Calculated properties

PBEsol gives rock-salt HfN [Fm-3m] (+3% biaxial strain in the (001) plane) a density of states within about 0.2 eV of the Fermi level of 0.311 states/eV per atom, a mean Fermi velocity of 10.51 10⁵ m/s, a Drude plasma energy (mean over directions) of 8.951 eV, a Drude plasma energy (in the basal plane) of 8.823 eV, a Drude plasma energy (along c) of 9.204 eV and a resistivity times mean free path, ρλ (mean over directions) of 6.781 10⁻¹⁶ Ω m². When HfN (Fm-3m) is measured, the plasma energy is 8.09 eV (film, 295 K, Drude-Lorentz fit to published optical spectra).
LDA gives SnInAg2 [P4/mmm] a density of states within about 0.2 eV of the Fermi level of 0.324 states/eV per atom and a mean Fermi velocity of 11.60 10⁵ m/s.
PBEsol predicts that WMoCAl [P3m1] (on the lattice of WMoCSi) has a density of states within about 0.2 eV of the Fermi level of 0.480 states/eV per atom, a mean Fermi velocity of 3.846 10⁵ m/s, a Drude plasma energy (mean over directions) of 4.247 eV, a Drude plasma energy (in the basal plane) of 4.766 eV, a Drude plasma energy (along c) of 2.945 eV and a resistivity times mean free path, ρλ (mean over directions) of 11.73 10⁻¹⁶ Ω m².
PW91 gives Hf2Ge [I4/mcm] (+1.5% biaxial strain in the (001) plane, other dimensions held) a density of states within about 0.2 eV of the Fermi level of 0.402 states/eV per atom.
PBEsol gives InLa [Pm-3m] (on the lattice of YIn) a density of states within about 0.2 eV of the Fermi level of 0.715 states/eV per atom, a mean Fermi velocity of 3.099 10⁵ m/s, a shear modulus (Hill average) of 24.99 GPa, a Young's modulus (Hill average) of 68.93 GPa, an elastic constant C11 of 102.7 GPa and an elastic constant C12 of 91.02 GPa.
LDA gives PdAgSn2 [P-3m1] a density of states within about 0.2 eV of the Fermi level of 0.356 states/eV per atom and a mean Fermi velocity of 9.912 10⁵ m/s.
PBE predicts that AlTa [P-3m1] has a density of states within about 0.2 eV of the Fermi level of 0.608 states/eV per atom and a mean Fermi velocity of 4.183 10⁵ m/s.
MS2 gives Cu2MgGe [Fm-3m] a density of states within about 0.2 eV of the Fermi level of 0.249 states/eV per atom and a mean Fermi velocity of 7.633 10⁵ m/s.
PBE predicts that Au [Fm-3m] (at 4 GPa) has a density of states within about 0.2 eV of the Fermi level of 0.277 states/eV per atom, a mean Fermi velocity of 13.57 10⁵ m/s, a Drude plasma energy (mean over directions) of 9.078 eV and a resistivity times mean free path, ρλ (mean over directions) of 8.234 10⁻¹⁶ Ω m². In the lab, Au (Fm-3m) at ambient pressure shows a plasma energy of 9 eV (approximate, Drude plasma energy).
LDA predicts that RuAl [P-6m2] has a density of states within about 0.2 eV of the Fermi level of 0.532 states/eV per atom and a mean Fermi velocity of 6.232 10⁵ m/s.
PBEsol gives GaAg2Sc [Fm-3m] a density of states within about 0.2 eV of the Fermi level of 0.364 states/eV per atom, a mean Fermi velocity of 6.392 10⁵ m/s, a shear modulus (Hill average) of 21.34 GPa, a Young's modulus (Hill average) of 59.97 GPa, an elastic constant C11 of 110.5 GPa and an elastic constant C12 of 103.1 GPa.
LDA predicts that LuCd [Pm-3m] (on the lattice of LuZn) has a density of states within about 0.2 eV of the Fermi level of 1.096 states/eV per atom and a mean Fermi velocity of 3.093 10⁵ m/s.
LDA (VWN) predicts that Cu6RhAl [P-6m2] has a density of states within about 0.2 eV of the Fermi level of 0.368 states/eV per atom.
PBEsol gives TaW3 [P42/mmc] (on the lattice of W3Mo) a density of states within about 0.2 eV of the Fermi level of 0.604 states/eV per atom.
PBE gives rock-salt ScS [Fm-3m] (+2% biaxial strain in the (111) plane) a density of states within about 0.2 eV of the Fermi level of 0.504 states/eV per atom, a mean Fermi velocity of 7.424 10⁵ m/s, a Drude plasma energy (mean over directions) of 6.618 eV, a Drude plasma energy (in the basal plane) of 6.586 eV, a Drude plasma energy (along c) of 6.681 eV and a resistivity times mean free path, ρλ (mean over directions) of 8.853 10⁻¹⁶ Ω m².
r2SCAN gives AuCd-type IrMo a density of states within about 0.2 eV of the Fermi level of 0.654 states/eV per atom, a mean Fermi velocity of 5.912 10⁵ m/s, a Drude plasma energy (mean over directions) of 6.990 eV and a resistivity times mean free path, ρλ (mean over directions) of 6.790 10⁻¹⁶ Ω m².
WC predicts that inverse perovskite InSc3C has a density of states within about 0.2 eV of the Fermi level of 0.151 states/eV per atom.
r2SCAN gives tetragonal lanthanum dicarbide (+2% uniaxial strain along [110], other dimensions held) a density of states within about 0.2 eV of the Fermi level of 0.318 states/eV per atom, a mean Fermi velocity of 7.622 10⁵ m/s, a Drude plasma energy (mean over directions) of 5.816 eV and a resistivity times mean free path, ρλ (mean over directions) of 12.54 10⁻¹⁶ Ω m².
PBEsol predicts that TaAl3 (tantalum trialuminide) [P4/mmm] has a density of states within about 0.2 eV of the Fermi level of 0.421 states/eV per atom, a mean Fermi velocity of 5.864 10⁵ m/s, a shear modulus (Hill average) of 43.78 GPa, a Young's modulus (Hill average) of 116.4 GPa, a Poisson's ratio (Hill average) of 0.329 and a longitudinal speed of sound in a polycrystal of 5.097 km/s.
PBEsol predicts that γ-titanium aluminide has a density of states within about 0.2 eV of the Fermi level of 0.917 states/eV per atom, a mean Fermi velocity of 3.656 10⁵ m/s, a shear modulus (Hill average) of 71.06 GPa, a Young's modulus (Hill average) of 178.2 GPa, an elastic constant C11 of 204.7 GPa and an elastic constant C12 of 67.16 GPa. As measured, TiAl (γ, P4/mmm) has a shear modulus of 75.7 GPa (298 K) and a Young's modulus of 175 GPa.
PBE+D2 predicts that L12 scandium trialuminide (at 2.5 GPa) has a density of states within about 0.2 eV of the Fermi level of 0.307 states/eV per atom and a mean Fermi velocity of 7.566 10⁵ m/s.
PBE gives NiAs-type NiTe [P63/mmc] a density of states within about 0.2 eV of the Fermi level of 0.633 states/eV per atom and a mean Fermi velocity of 4.742 10⁵ m/s.
PBEsol gives Ru2Si [P-62m] (on the lattice of Pd2Si) a density of states within about 0.2 eV of the Fermi level of 1.207 states/eV per atom, a spin polarisation near the Fermi level of -20.55 % and a largest spin moment on one atom of 0.363 μB.
LDA predicts that L12 TiPd3 [Pm-3m] (+1.6% uniaxial strain along [001], other dimensions held) (remark: doubtful) has a density of states within about 0.2 eV of the Fermi level of 0.322 states/eV per atom.
vdW-DF-cx predicts that TiHf2N3 [P-3m1] has a density of states within about 0.2 eV of the Fermi level of 0.340 states/eV per atom.
PBEsol gives δ-niobium dihydride a density of states within about 0.2 eV of the Fermi level of 0.321 states/eV per atom, a mean Fermi velocity of 5.572 10⁵ m/s, a Drude plasma energy (mean over directions) of 6.004 eV and a resistivity times mean free path, ρλ (mean over directions) of 8.103 10⁻¹⁶ Ω m².
optB86b-vdW predicts that L12 Cu3Pd (+0.8% biaxial strain in the (001) plane) has a density of states within about 0.2 eV of the Fermi level of 0.377 states/eV per atom, an energy relative to the unstrained cell of 0.709 meV/atom and a mean in-plane stress, positive in tension of 1.167 GPa.
RPBE predicts that beta-brass (CuZn) [Pm-3m] (at 4 GPa) has a density of states within about 0.2 eV of the Fermi level of 0.254 states/eV per atom, a mean Fermi velocity of 13.42 10⁵ m/s, a Drude plasma energy (mean over directions) of 9.588 eV and a resistivity times mean free path, ρλ (mean over directions) of 7.251 10⁻¹⁶ Ω m².
PBE gives Cu2CoMo [P4mm] (on the lattice of TiCoCu2) a density of states within about 0.2 eV of the Fermi level of 1.128 states/eV per atom, a mean Fermi velocity of 1.704 10⁵ m/s and a largest spin moment on one atom of 0.000 μB.
optB88-vdW gives Ga2La [P6/mmm] a density of states within about 0.2 eV of the Fermi level of 0.554 states/eV per atom and a mean Fermi velocity of 4.457 10⁵ m/s.
PBE predicts that antiperovskite InSc3N [Pm-3m] has a density of states within about 0.2 eV of the Fermi level of 0.489 states/eV per atom.
optB86b-vdW gives body-centered cubic niobium (+0.75% biaxial strain in the (001) plane) a density of states within about 0.2 eV of the Fermi level of 1.514 states/eV per atom, a mean Fermi velocity of 5.594 10⁵ m/s, a Drude plasma energy (mean over directions) of 9.328 eV, a Drude plasma energy (in the basal plane) of 9.275 eV, a Drude plasma energy (along c) of 9.432 eV and a resistivity times mean free path, ρλ (mean over directions) of 3.849 10⁻¹⁶ Ω m². When unstrained Nb (Im-3m) is measured, the plasma energy is 7.91 eV (from infrared Drude fit, optical), the plasma energy is 7.21 eV (from infrared Drude fit, optical) and the product of resistivity and mean free path is 3.7 10⁻¹⁶ Ω m² (the empirical constant of Goodman and Kuhn).